Calculated properties

Cu$_{2}$Zn(SO$_{3}$)$_{2}$·2H$_{2}$O in P2$_{1}$/c, #14; HSE06; calculated band gap: 5.51 eV
K$_{4}$Sr(CN$_{2}$)$_{3}$ in Im$\bar{3}$m, #229; HSE06; calculated band gap: 4.75 eV
Sr$_{2}$CaIrO$_{6}$ in Fm$\bar{3}$m, #225; HSE06; calculated band gap: 1.51 eV
LaAm$_{2}$N$_{3}$ in C2/m, #12; HSE06; calculated band gap: 0.00 eV
Ba2IrO5 in Pnma; HSE06; calculated band gap: 2.01 eV
PdS (palladium sulfide) in P4$_{2}$/mmc, #131; HSE06; calculated band gap: 0.98 eV [lab value: PdS (P42/m): band gap 1.6 eV (approximate, n-type)]
BaAs$_{2}$S$_{4}$ in P2$_{1}$/c, #14; r²SCAN+rVV10; calculated band gap: 1.61 eV
B2 cesium bromide; HSE06; calculated band gap: 5.78 eV [lab value: band gap 7.3 eV (CsCl type, mostly low-temperature values)]
RbNi$_{2}$F$_{6}$ in Fd$\bar{3}$m, #227; HSE06; calculated band gap: 0.00 eV
K2NF7 in P-1; r²SCAN; calculated band gap: 2.60 eV
SrPtSn in Pnma; r²SCAN; calculated band gap: 0.00 eV
GdCu$_{3}$(OH)$_{6}$Cl$_{3}$ in P$\bar{3}$m1, #164; r²SCAN+U; calculated band gap: 2.38 eV
Cs$_{4}$BeSb$_{2}$ in R$\bar{3}$m, #166; r²SCAN+rVV10; calculated band gap: 1.41 eV
C15H17F2NO2 in P21; HSE06; calculated band gap: 3.76 eV
C11H20N2O3 in P1; HSE06; calculated band gap: 6.37 eV
Ca5MnN5 in Pbcm; HSE06; calculated band gap: 2.21 eV
LiBaInSb2 in I-4m2; HSE06; calculated band gap: 0.45 eV
Mg$_{3}$V$_{2}$Si$_{4}$O$_{14}$ in C2/c, #15; HSE06; calculated band gap: 3.06 eV
BaTi$_{6}$O$_{13}$ (barium hexatitanate) in P$\bar{1}$, #2; HSE06; calculated band gap: 4.31 eV
LiCuVO$_{4}$ (lithium copper vanadate) in Imma, #74; HSE06; calculated band gap: 3.32 eV [lab value: optical gap 2.15 eV (single crystal, along b, ellipsometry on cooling)]
Ca$_{3}$Al$_{2}$Si$_{3}$O$_{12}$ garnet; HSE06; calculated band gap: 7.07 eV
(ClF2)(AsF6) in C2/c; HSE06; calculated band gap: 5.71 eV
Sr$_{2}$HgBr$_{6}$ in P2$_{1}$/c, #14; r²SCAN+rVV10; calculated band gap: 2.68 eV
Ra$_{3}$Tc$_{2}$O$_{9}$ in R$\bar{3}$m, #166; HSE06; calculated band gap: 0.78 eV
CsCrGe$_{2}$Cl$_{8}$ in P$\bar{3}$, #147; HSE06; calculated band gap: 3.11 eV
LaNi$_{2}$GaSn in P4/nmm, #129; r²SCAN; calculated band gap: 0.00 eV
LiTl$_{2}$GdCl$_{6}$ in P$\bar{1}$, #2; r²SCAN+rVV10; calculated band gap: 3.94 eV
Sr$_{2}$Ag$_{5}$In$_{4}$ in Fmmm, #69; r²SCAN; calculated band gap: 0.00 eV
Fe5Co6Si in Immm; r²SCAN; calculated band gap: 0.00 eV
NaCd(CO$_{3}$)$_{2}$ in C2/c, #15; HSE06; calculated band gap: 0.00 eV
Cs$_{2}$MgSnBr$_{6}$ in Fm$\bar{3}$m, #225; HSE06; calculated band gap: 3.04 eV
Ac$_{2}$HfO$_{2}$N$_{2}$ in I4/mmm, #139; HSE06; calculated band gap: 2.17 eV